Computed values

HSE gives Zn₂CdHgS₃Se (Amm2) (+1.5% biaxial strain parallel to (100)) a lattice constant a of 3.969 Å, a lattice constant b of 8.204 Å, a lattice constant c of 11.74 Å, a density of 5.376 g/cm³, a mean distance to the nearest neighbour of 2.444 Å and a shortest distance from Hg to its first shell of neighbours of 2.585 Å. GGA-PBEsol gives Rb₂KTlI₄ (P2/m) (-2.4% strain applied along the [100] axis) an energy relative to the unstrained cell of 0.778 meV/atom and a uniaxial stress, positive in tension of -0.223 GPa. HISS+SOC predicts that Sr₄HfPbO₈ (P2/m) (applied [001]–[010] shear of +2.25%) has a calculated band gap of 4.31 eV. HSE gives NbVFe (Imma) (on the lattice of NbMnFe) a density of states within about 0.2 eV of the Fermi level of 0.584 states/eV per atom. Measurements on TiSi2 (Fddd) find a volume of 14.14 Å³/atom (diffraction). DFT-LDA gives C40 titanium disilicide (P6₂22) a volume of 13.6 Å³/atom. optB88-vdW gives VPbO2 (R-3m) (-2% uniaxial strain along [11-20]) a magnetic moment of 0.45 μB/atom. r2SCAN+rVV10 predicts that CdPb3S3Se (R3m) has a hole mass (harmonic mean over directions) of 0.691 m_e. DFT-LDA gives tungsten monohydride (P6₃/mmc) (-3% biaxial strain parallel to (0001)) a density of states within about 0.2 eV of the Fermi level of 0.354 states/eV per atom, a mean Fermi velocity of 5.041 10⁵ m/s, an energy relative to the unstrained cell of 31.14 meV/atom and a mean in-plane stress, positive in tension of -20.38 GPa. PET-OMAD-S+D3(BJ) (machine-learned potential) gives MgCd₇SSe₇ (P3m1) a formation energy of -0.59 eV/atom. PET-OMat-S (machine-learned potential) predicts that V3Mo3Pd2 (R32) has a shear modulus (Hill average) of 52.57 GPa, a Young's modulus (Hill average) of 145.7 GPa, an elastic constant C11 of 279.0 GPa, an elastic constant C12 of 184.2 GPa, an elastic constant C13 of 178.1 GPa and an elastic constant C33 of 270.0 GPa. GGA-PBEsol predicts that barium aluminate (C2) (-2.4% strain applied along the [001] axis) has a static dielectric constant of 11.7. r²SCAN predicts that MgZn3Se3Te (P3m1) has a volume of 25.1 Å³/atom. r²SCAN gives PtAu₃ (P4/mmm) (remark: without LO-TO splitting) a highest zone-center phonon of 157 cm-1. As measured, MgF2 (P42/mnm) has a volume of 10.88 Å³/atom (diffraction). DFT-LDA predicts that rutile magnesium fluoride (P4₂/mnm) has a volume of 10.4 Å³/atom. Experimentally, K0.5Na0.5NbO3 (alloy, Amm2) has a Young's modulus of 102 GPa (298 K, poled ceramic, constant field). Experimentally, KNaNb2O6 (alloy, Amm2) has a shear modulus of 45.47 GPa (98% dense, resonant ultrasound spectroscopy). GGA-PBEsol gives potassium sodium niobate (R3m) a shear modulus (Hill average) of 28.85 GPa, a Young's modulus (Hill average) of 81.09 GPa, an elastic constant C11 of 240.4 GPa, an elastic constant C12 of 112.6 GPa, an elastic constant C13 of 87.87 GPa and an elastic constant C33 of 231.5 GPa. vdW-DF-cx gives CaAg₂Ga (R3̄m) (remark: doubtful: it relaxed to a cell whose proportions differ from the given one's by over 8%) a volume of 20.5 Å³/atom. GLLB-SC gives ordered BeS₀.₅Se₀.₅ (I4̄2d) a calculated band gap of 4.51 eV. HISS gives Ti₄ZnPd (Cmmm) a volume of 16.0 Å³/atom. MS1 predicts that TaAgCu₄ (F4̄3m) has a volume of 12.9 Å³/atom. r²SCAN predicts that In5P4As (Imm2) (remark: without LO-TO splitting) has a highest zone-center phonon of 335 cm-1. r2SCAN+SOC gives MgYCu₃Ag (R3m) a volume of 16.5 Å³/atom. sX-LDA gives HfZrPtSe₆ (P3m1) (+0.5% biaxial strain parallel to (0001)) (remark: doubtful: the gap is so narrow that the bands may be crossed or inverted) a calculated band gap of 0.10 eV. r²SCAN predicts that Na₂HOCl (P2₁/m) has a highest zone-centre vibration of the computed cell of 3783 cm⁻¹. r2SCAN+rVV10 predicts that TiRhAg₂ (I4/mmm) has a volume of 15.4 Å³/atom.